DFT results

We ran DFT-LDA on tetragonal Ag2YInSe4 (No. 82) and found that its theoretical smallest direct gap is 0.982 eV.
We ran r2SCAN meta-GGA on cubic Hf4CoIr3Sb4 (No. 215) ([111] axis strained uniaxially by -3%) and found that its theoretical smallest direct gap is 1.108 eV.
When unstrained WMoSe4 (alloy, P63/mmc) is measured, the smallest direct gap is 1.6 eV (80 K, reflectance). When hexagonal WMoSe4 (No. 187) (biaxial ε∥ = +1%, (0001) plane) is calculated with HSE06@PBE, the theoretical smallest direct gap is 1.821 eV.
We ran DFT (PBEsol) on In5Ga3S8 (C2) and found that its theoretical smallest direct gap is 0.966 eV.